DFT results

formula & space group & case & theory & remark & result & experiment \\
\hline
CsMg4As3 & P4/mmm & Ge substituting for As (8-fold site), 1 in 12 & DFT-LDA & doubtful: it includes the strain energy of another functional's geometry & substitution energy 1.67 eV & - \\
monoclinic Sb$_2$SeTe$_2$ & #11 & sheet, 2 layers & rVV10 & - & calculated band gap 0.36 eV & bulk Sb2SeTe2 (R-3m): band gap 0.34 eV (296 K, optical transmission) \\
triclinic RbSbS$_2$ (001) surface & #2 & 11.5 Å film & HSE & - & mean distance to the nearest neighbour 2.626 Å; distance between the film's outermost nuclei 9.723 Å; shortest distance between two atoms 2.334 Å & - \\
tetragonal RhPd$_3$ & #139 & Pt-for-Pd substitution (PtPd) (site 1 of 2), 1 in 24 & r²SCAN & doubtful & substitution energy -0.16 eV & - \\
Mn2Hg5 & P4/mbm & (100) surface, 4.9 Å film & HSE & - & work function 4.06 eV & - \\
FeCr2O4 & Cmcm & neutral Fe vacancy, 42-atom cell & HSEsol & - & calculated widest gap near the Fermi level 1.081 eV; calculated gap between filled and empty levels 0.830 eV; net spin moment of the cell 2 μB; largest spin moment on one atom 4.123 μB & undoped FeCr2O4 (Fddd): band gap 2.5 eV (single crystal, 10 K, optical conductivity onset from reflectivity) \\
trigonal Ni$_3$Cu$_2$Al (0001) surface & #164 & 6.2 Å film & DFT-LDA & - & work function 5.12 eV & - \\
orthorhombic Fe$_3$Ni$_5$ & #65 & Zn-for-Ni substitution (ZnNi) (site 2 of 3), 1 in 20 & GGA-PBEsol & - & substitution energy 0.13 eV & - \\
trigonal Ta$_2$W$_2$S$_7$Te & #156 & - & r²SCAN+D3(BJ) & - & density of states within about 0.4 eV of the Fermi level 0.343 states/eV per atom & - \\
Ca2In4O7N & P1 & far pair & GGA-PBEsol & - & net spin moment of the cell 2 μB; largest spin moment on one atom 0.589 μB; interaction energy of the pair (negative for attraction) -0.030 eV & - \\
triclinic Ag$_7$HgAl$_4$ & #1 & close pair & rev-vdW-DF2 & doubtful: it includes the strain energy of another functional's geometry & interaction energy of the pair (negative for attraction) 0.139 eV & - \\
hexagonal Au$_2$Cu (10-10) surface & #189 & 19.5 Å film & PET-OMat-S (machine-learned potential) & - & surface energy 0.94 J/m2 & - \\
tetragonal YRuIrSi$_2$ & #119 & - & GGA-PBEsol & - & density of states within about 0.4 eV of the Fermi level 0.349 states/eV per atom; shear modulus (Hill average) 103.8 GPa; Young's modulus (Hill average) 261.0 GPa; elastic constant C11 318.0 GPa; elastic constant C12 132.3 GPa; elastic constant C13 106.1 GPa & - \\
tetragonal Ga$_3$Al$_2$As$_5$ (100) surface & #119 & 4.0 Å film & DFT-LDA & - & electron affinity 3.77 eV & - \\
monoclinic Mg$_2$NiBr$_6$ & #12 & - & HSE03 & doubtful & hole mass (harmonic mean over directions) 1.035 m_e & - \\
tetragonal TiZnIn$_2$ & #123 & - & PET-OMat-S (machine-learned potential) & - & bulk modulus 79 GPa & - \\